compound, symmetry, case, method, result, experimental value
FePt₂Rh, I4̄m2, at 4 GPa, WC, density of states N(E) averaged over approximately EF ± 0.2 eV 1.258 states/eV per atom; mean Fermi speed 2.647 10⁵ m/s; spin polarization P close to the Fermi level 4.65 %; largest local magnetic moment (spin contribution) 3.029 μ_B, -
CeCuSi, P6₃/mmc, -, DFT (PBEsol), density of states N(E) averaged over approximately EF ± 0.2 eV 2.114 states/eV per atom; spin polarization P close to the Fermi level 61.03 %; largest local magnetic moment (spin contribution) 0.616 μ_B, "ordered moment 1.25 μB (polycrystal, for Ce, 2.5 K, neutron powder diffraction)"
Nb₂Ta₄Mo₃, P3̄m1, -, TM, density of states N(E) averaged over approximately EF ± 0.2 eV 0.917 states/eV per atom, -
Sc₂Co₃Ga, R3̄m, -, hybrid DFT (HSE06), density of states N(E) averaged over approximately EF ± 0.2 eV 0.458 states/eV per atom; G_VRH 52.95 GPa; Young's modulus (Voigt–Reuss–Hill average) 141.9 GPa; C11 235.7 GPa; C12 73.98 GPa; C13 115.1 GPa, -
NiBi2, C2/m, "+2.4% uniaxial strain along [001], other dimensions held", vdW-DF2, density of states N(E) averaged over approximately EF ± 0.2 eV 0.493 states/eV per atom, -
ZrIr₂SSe₅, Cm, -, LAK, density of states N(E) averaged over approximately EF ± 0.2 eV 0.471 states/eV per atom, -
TiRhZn, C2/c, -, vdW-DF-C09, density of states N(E) averaged over approximately EF ± 0.2 eV 0.624 states/eV per atom, -
HfNbPd₄, Pmmm, -, DFT (PBEsol), "density of states N(E) averaged over approximately EF ± 0.2 eV 0.461 states/eV per atom; G_VRH 60.43 GPa; Young's modulus (Voigt–Reuss–Hill average) 164.6 GPa; orientationally averaged unscreened plasma frequency 4.030 eV; bulk resistivity × MFP, directional mean 17.19 10⁻¹⁶ Ω m²; Poisson's ratio (Hill) 0.362", -
4H-Au, -, -, r²SCAN+rVV10, density of states N(E) averaged over approximately EF ± 0.2 eV 0.274 states/eV per atom; mean Fermi speed 13.98 10⁵ m/s, -
WPt₃, Pm3̄m, lattice parameters set to WNi₃ values, rev-vdW-DF2, density of states N(E) averaged over approximately EF ± 0.2 eV 1.094 states/eV per atom; mean Fermi speed 4.113 10⁵ m/s, -
In₂Ga₂NAs₃, P3m1, -, DFT (LDA), density of states N(E) averaged over approximately EF ± 0.2 eV 0.164 states/eV per atom, -
NiAs-type SnCu, P6₃/mmc, "ε_biax = +2% in the (0001) plane, all other strains zero", MS-B86bl, density of states N(E) averaged over approximately EF ± 0.2 eV 0.332 states/eV per atom; mean Fermi speed 11.76 10⁵ m/s; E_strain 6.499 meV per atom; mean in-plane stress σ∥ (positive = tensile) 3.896 GPa, -
VSi₂, Fddd, -, mBEEF, density of states N(E) averaged over approximately EF ± 0.2 eV 0.426 states/eV per atom; energy per atom referenced to the P6422 structure 25.02 meV per atom, -
VMo₅, Cmmm, -, WC, density of states N(E) averaged over approximately EF ± 0.2 eV 0.546 states/eV per atom, -
VNi₅, F4̄3m, lattice parameters set to ZrNi₅ values, r²SCAN+rVV10, density of states N(E) averaged over approximately EF ± 0.2 eV 0.896 states/eV per atom, -
TaNbCrRu, P4mm, -, DFT (PBEsol), density of states N(E) averaged over approximately EF ± 0.2 eV 0.434 states/eV per atom; mean Fermi speed 3.681 10⁵ m/s; G_VRH 95.08 GPa; Young's modulus (Voigt–Reuss–Hill average) 253.4 GPa; C11 436.8 GPa; C12 159.0 GPa, -
MoSi2-type AlAu₂, -, -, HISS, density of states N(E) averaged over approximately EF ± 0.2 eV 0.199 states/eV per atom; mean Fermi speed 13.54 10⁵ m/s, -
HfCuZn₂, F4̄3m, -, rSCAN, density of states N(E) averaged over approximately EF ± 0.2 eV 0.306 states/eV per atom; mean Fermi speed 7.647 10⁵ m/s, -
Cd₅SSe₂Te₂, I4mm, -, DFT (PBEsol), density of states N(E) averaged over approximately EF ± 0.2 eV 0.236 states/eV per atom, -
LaYSn₂, P4/mmm, -, rMS-RPBEl, density of states N(E) averaged over approximately EF ± 0.2 eV 0.887 states/eV per atom, -
NbPd₂P₂, P3̄m1, -, hybrid DFT (HSE06), density of states N(E) averaged over approximately EF ± 0.2 eV 0.408 states/eV per atom, -
TaVMoRu, P4mm, +0.5% biaxial strain in the (100) plane, DFT (r2SCAN), density of states N(E) averaged over approximately EF ± 0.2 eV 0.378 states/eV per atom; mean Fermi speed 3.962 10⁵ m/s; E_strain 1.233 meV per atom; mean in-plane stress σ∥ (positive = tensile) 2.535 GPa, -
CdLaPt₂Al₂, P3̄m1, -, DFT (r2SCAN), density of states N(E) averaged over approximately EF ± 0.2 eV 0.412 states/eV per atom, -
HfAu₄, I4/m, uniaxial strain ε = +0.5% along [001], r²SCAN+SOC, density of states N(E) averaged over approximately EF ± 0.2 eV 0.262 states/eV per atom; E_strain 0.062 meV per atom; σ_uniaxial (tensile > 0) 0.238 GPa, -